First-principles data

* ordered Hg0.5Zn0.5Te [P3m1, trigonal]: DFT (r2SCAN) frequency of the lowest Γ-point optical mode (negative values denote imaginary frequencies) 26.66 cm^-1
* vacancy-ordered double perovskite cesium hexabromostannate [Fm-3m, cubic]: DFT (PBE) incompressibility 8 GPa; vs lab value: bulk modulus = 11 GPa (powder, synchrotron X-ray diffraction to 20 GPa)
* AlGa2As3 [P3m1, trigonal], +2.4% biaxial strain in the (0001) plane: hybrid DFT (HSE06) calculated minimum direct energy gap 1.089 eV
* SnSSe [R3m, rhombohedral], -1.6% uniaxial strain along [1-100]: DFT (PBEsol) energy relative to the unstrained structure 1.295 meV atom⁻¹, σ (uniaxial, tension positive) -1.025 GPa
* ordered Ca2Sb0.5As0.5 [I4mm, tetragonal]: PBE+D3 incompressibility 37 GPa
* Ge11C3 [Cm, monoclinic]: DFT (r2SCAN) formation enthalpy 0.4 eV/atom
* ordered ZnS0.5Se0.25Te0.25 [Pmm2, orthorhombic], -1% biaxial strain in the (010) plane: MACE-MPA-0 (machine-learned potential) energy relative to the unstrained structure 1.516 meV atom⁻¹, average in-plane stress (σxx + σyy)/2 (tensile > 0) -1.048 GPa
* TiSiC2 [P3m1, trigonal]: DFT-LDA (remark: without LO-TO splitting) highest optical phonon frequency at Γ 731 cm^-1
* ordered Hf0.5Zr0.25Ti0.25O2 [C222, orthorhombic]: DFT (PBE) (remark: doubtful) harmonic average of the effective mass of holes over crystal directions 2.998 m_e
* Ga3PAsSb [P3m1]: DFT (PBEsol) atomic volume 24 Å³/atom
* indium antimonide [P4/nmm, tetragonal]: DFT-LDA (remark: doubtful) density of states at the Fermi level 0.328 states/eV per atom, average Fermi velocity 6.051 10⁵ m/s
* ordered Zn0.5Cd0.5Ga0.5Al1.5O4 [R3m, rhombohedral], +1.5% biaxial strain in the (0001) plane: DFT (r2SCAN) (remark: without LO-TO splitting) highest optical phonon frequency at Γ 801 cm^-1